Computed values

Formula & Symmetry & Case & Functional & Remark & Result & measured \\
\hline
Ta2NbN3 & R32 & -1.6% biaxial strain in the (10-10) plane & DFT (LDA) & - & lattice constant c 8.419 Å; density 13.38 g/cm³; mean distance to the nearest neighbour 2.175 Å; shortest distance from Nb to its first shell of neighbours 2.181 Å; longest distance from Nb to its first shell of neighbours 2.199 Å; strain normal to the (10-10) plane 1.036 % & - \\
KP2 & Fd-3m & - & TPSS & - & calculated band gap 0.0 eV & - \\
LaB12Ge & P4/mmm & - & DFT (PBEsol) & - & density 4.023 g/cm³; mean distance to the nearest neighbour 1.849 Å; lattice constant a 4.127 Å; lattice constant c 8.268 Å; mean distance from the Ge site to its 24 nearest neighbours 3.032 Å & - \\
Al2GaScN4 & P-42m & - & DFT (PBEsol) & - & lowest optical phonon at the zone centre (negative if imaginary) 206.7 cm⁻¹; mean electronic relative permittivity 5.705; long-wavelength refractive index (mean over directions) 2.389; birefringence (extraordinary less ordinary index) 0.015 & - \\
NaCl-type cerium monotelluride & - & under biaxial strain of +1.5% in the (001) plane, other dimensions fixed & DFT (PBEsol) & - & mean distance to the nearest neighbour 3.116 Å; shortest distance from Ce to its first shell of neighbours 3.116 Å; longest distance from Ce to its first shell of neighbours 3.163 Å & - \\
TiPt3Si3Ge & Pm & +2% uniaxial strain along [010] & MACE-MPA-0 (machine-learned potential) & - & volume 16 Å³ per atom & - \\
CdAs & P63/mmc & - & DFT (PBE) & - & bulk modulus 60 GPa & - \\
Al2PtCo & P4/mmm & using the CoNiAl2 cell parameters & DFT (PBE) & - & density of states within about 0.2 eV of the Fermi level 0.366 states/eV per atom; mean Fermi velocity 5.973 10⁵ m/s; spin polarisation near the Fermi level 10.94 %; largest spin moment on one atom 0.703 μB & - \\
stishovite (SiO2) & P42/mnm & - & BKS (force field) & - & energy relative to the anatase structure 39.58 meV/atom & - \\
Fe3CoPtNi & P4mm & - & DFT (PBE) & - & density of states within about 0.2 eV of the Fermi level 0.999 states/eV per atom; spin polarisation near the Fermi level -68.88 %; largest spin moment on one atom 2.860 μB & - \\
Ni2CoFe & I-4m2 & - & DFT (PBEsol) & - & magnetic moment 1.4 μB per atom & - \\
BiTi2LaO6 & R32 & under biaxial strain of +1.6% in the (0001) plane, other dimensions fixed & SCAN & - & calculated band gap 0.0 eV & - \\
CaNa2NI & P4/mmm & - & DFT (PBE) & - & volume 23 Å³ per atom & - \\
FePd & R-3m & - & DFT (PBE) & - & density of states within about 0.2 eV of the Fermi level 0.838 states/eV per atom; mean Fermi velocity 3.910 10⁵ m/s; spin polarisation near the Fermi level -67.64 %; largest spin moment on one atom 2.935 μB & FePd (CuAuI type, P4/mmm): ordered moment = 2.85 μB (for Fe) \\
VCoS2Br2 & - & ultrathin sheet, under an in-plane biaxial strain of +2.25% & DFT (LDA) & - & mean distance to the nearest neighbour 2.321 Å; height between the outermost atoms 5.502 Å; shortest distance from V to its first shell of neighbours 2.354 Å; longest distance from V to its first shell of neighbours 2.486 Å & - \\
YGaO3 & R-3c & using the GaInO3 cell parameters & DFT (PBE) & - & hole mass (harmonic mean over directions) 1.653 m_e & - \\
NaLi4F5 & I4/mmm & sheared by +3.38% between the [001] and [100] axes & PET-OMAD-S+D3(BJ) (machine-learned potential) & - & energy relative to the unstrained cell 1.315 meV/atom; shear stress 1.451 GPa & - \\
copper(II) selenide & Cmcm & +2.25% uniaxial deformation along [001], cell otherwise fixed & DFT (PBE) & - & calculated band gap 0.0 eV & - \\
Al2CuAg & P-6m2 & (0001) in-plane biaxial strain of -0.5% & PET-MAD-S 1.6 (machine-learned potential) & - & energy relative to the unstrained cell 0.402 meV/atom; mean in-plane stress, positive in tension -0.878 GPa & - \\
3R-tungsten disulfide & R3m & - & DFT (LDA) & - & calculated smallest direct gap 1.975 eV & smallest direct gap = 2.06 eV (3R, 77 K, A exciton transition energy, exciton binding not added) \\
tin dioxide & P3121 & - & PBE+D3 & - & energy relative to the P6222 structure -104.4 meV/atom & - \\
Ti5C2N3 & C2/m & +1.5% biaxial strain in the (001) plane, other dimensions held & DFT (PBEsol) & - & density of states within about 0.2 eV of the Fermi level 0.350 states/eV per atom; energy relative to the unstrained cell 8.420 meV/atom; mean in-plane stress, positive in tension 10.07 GPa & - \\
FeSi-type osmium monosilicide & P213 & - & DFT (PBE) & - & volume 14 Å³ per atom & volume = 13.22 Å³/atom (diffraction) \\
L12 PtNi3 & Pm-3m & - & WC & - & formation energy -0.1 eV per atom & - \\
PdFeB2 & Amm2 & (001) in-plane biaxial strain of +1.2% & DFT (PBE) & - & volume 9 Å³ per atom & - \\
NbMn2 & P63/mmc & -0.5% uniaxial strain along [11-20] & DFT (PBE) & - & volume 13 Å³ per atom & - \\
AlAuO2 & P3m1 & - & PBE+U+D3(BJ) & - & mean Fermi velocity 1.463 10⁵ m/s & - \\
GaIn3P4 & P-43m & - & DFT (LDA) & - & volume 23 Å³ per atom & - \\
TiTaHf2O8 & P-4m2 & - & DFT (r2SCAN) & doubtful & density of states within about 0.4 eV of the Fermi level 0.272 states/eV per atom; spin polarisation near the Fermi level 44.08 % & - \\
La2YAl3O9 & Cmmm & +0.8% biaxial strain in the (001) plane & optB88-vdW & - & calculated band gap 3.2 eV & - \\
GeSiN2O & P21 & - & revPBE+D3(BJ)-ATM & - & calculated band gap 3.8 eV & - \\
HgAg2 & P-6m2 & - & DFT (LDA) & doubtful & mean Fermi velocity 12.09 10⁵ m/s & - \\